Simulation summary

* MnMo<sub>4</sub>Ni<sub>2</sub>Pt (P4/mmm): GGA-PBEsol volume 13.3 Å³/atom
* zinc-blende Si<sub>0.5</sub>Ge<sub>0.5</sub>: PET-MAD-S 1.6 (machine-learned potential) volume 21.4 Å³/atom
* CMoTi (P3m1): GGA-PBE volume 12.6 Å³/atom
* alpha-CoNaO<sub>2</sub>: MACE-MPA-0 (machine-learned potential) volume 10.0 Å³/atom
* LaO<sub>3</sub>Y (P-3m1): LDA volume 14.2 Å³/atom
* CCr<sub>2</sub>NNb<sub>2</sub> (P4mm): r²SCAN volume 11.3 Å³/atom
* ordered In<sub>0.375</sub>Ga<sub>0.625</sub>As (Cm): r²SCAN volume 24.8 Å³/atom
* Cd2ZnTe3 (P3m1): PET-MAD-S 1.6+D3(BJ) (machine-learned potential) volume 32.3 Å³/atom
* AlCo<sub>2</sub> (P-3m1): EAM (force field) volume 12.4 Å³/atom
* Al<sub>2</sub>Ga<sub>3</sub>InN<sub>6</sub> (Cm): GGA-PBE volume 12.0 Å³/atom
* AsGaIn<sub>2</sub>P<sub>2</sub> (Imm2): GGA-PBEsol volume 24.4 Å³/atom
* LaP<sub>2</sub>Ru<sub>2</sub> (I4/mmm): MACE-MPA-0 (machine-learned potential) volume 17.6 Å³/atom
* AgSe<sub>2</sub>Te (I4/mmm): revPBE+D3(BJ) volume 22.5 Å³/atom
* GaIn3Sb3As (Aem2): PET-OMat-S+D3(BJ) (machine-learned potential) volume 31.7 Å³/atom
* ThAs (Pm-3m): GGA-PBEsol volume 23.4 Å³/atom [experiment: ThAs (Fm-3m): volume = 26.62 Å³/atom (diffraction)]
* Hf4Tl3 (P6/mmm): PET-OMat-S (machine-learned potential) volume 22.8 Å³/atom
* S<sub>6</sub>Ta<sub>2</sub>W (Cm): PBE+D3(BJ) volume 18.1 Å³/atom
* Sb<sub>2</sub>SeTe<sub>2</sub> (R3m): PBE+D3(BJ) volume 29.5 Å³/atom [experiment: Sb2SeTe2 (R-3m): volume = 30.32 Å³/atom (302 K, diffraction)]
* C<sub>2</sub>NNb<sub>6</sub> (P312): optB88-vdW volume 14.0 Å³/atom
* Au: GGA-PBE volume 17.9 Å³/atom [experiment: volume = 16.96 Å³/atom (diffraction)]
* Heusler AlNbRu<sub>2</sub>: PET-OMat-S (machine-learned potential) volume 14.9 Å³/atom [experiment: volume = 14.43 Å³/atom (diffraction)]
* Mg<sub>2</sub>O<sub>6</sub>SiTi (Cm): MACE-MPA-0 (machine-learned potential) volume 10.1 Å³/atom
* ordered Si<sub>2.5</sub>Ge<sub>0.5</sub>N<sub>4</sub> (Pm): MACE-MPA-0 (machine-learned potential) volume 10.9 Å³/atom
* CoNiPt (P3m1): EAM (force field) volume 12.2 Å³/atom
* SSeSn (Imma): PET-OMAD-S (machine-learned potential) volume 24.5 Å³/atom
* Cd<sub>2</sub>S<sub>2</sub>SeZn (Imm2): PET-OMAD-S (machine-learned potential) volume 23.8 Å³/atom
* CGe<sub>3</sub>Si<sub>4</sub> (P-43m): GGA-PBEsol volume 18.1 Å³/atom
* BiLiPd<sub>2</sub> (Fm-3m): SevenNet-l3i5 (machine-learned potential) volume 17.7 Å³/atom
* ordered Mg<sub>2</sub>Sn<sub>0.5</sub>Si<sub>0.5</sub>O<sub>4</sub> (F-43m): r²SCAN volume 10.4 Å³/atom
* CaGeO<sub>5</sub>Sn (C2/c): LDA volume 12.3 Å³/atom
* PtSTe (P-3m1): PBE+D3(BJ) volume 20.1 Å³/atom
* ordered TiAl<sub>0.5</sub>Ga<sub>0.5</sub>O<sub>3</sub> (R3): GGA-PBEsol volume 9.8 Å³/atom